Compound & Space group & Case & Theory & Remark & Result & lab value \\
\hline
monoclinic Pb$_6$S$_5$Se & C2/m & - & PET-OMat-S (machine-learned potential) & - & E$_{form}$ -0.6 eV atom⁻¹ & - \\
monoclinic GaAlN$_2$ & Cm & neutral v$_{Ga}$ (site 1 of 3), periodic cell with 24 atoms & r²SCAN & - & net spin magnetic moment per cell 3 μB; max. atomic spin moment m$_s$ 0.549 μB & - \\
Sb2Te3 & R-3m & sheet, 3 layers & LDA & - & electron affinity χ 4.6 eV & - \\
orthorhombic TiCu$_6$Al & Pmm2 & - & PBEsol & - & electronic DOS in a window of about ±0.4 eV centered on the Fermi energy 0.461 states/eV per atom & - \\
tetragonal KNa$_3$In$_2$Al$_2$ & P-4m2 & Sn$_{In}$ (site 2 of 2), 1/8 substitution & PBE+D3 & - & energy of substitution 0.1 eV & - \\
trigonal InGaSSe & P3m1 & sheet, 1-layer slab & PBE+D3(BJ) & - & E$_{form}$ -0.5 eV atom⁻¹ & - \\
ZnSiO3 & C2/m & - & MACE-MPA-0 (machine-learned potential) & - & V/N 10 Å³/atom & ZnSiO3 (C2/c): volume 11.05 Å³/atom (diffraction) \\
C15 LaRu2 & Fd-3m & neutral Ru-on-La antisite, 24-atom cell, Ru-rich & revPBE & doubtful: it includes the strain energy of another functional's geometry & E$_f$ 1.7 eV & - \\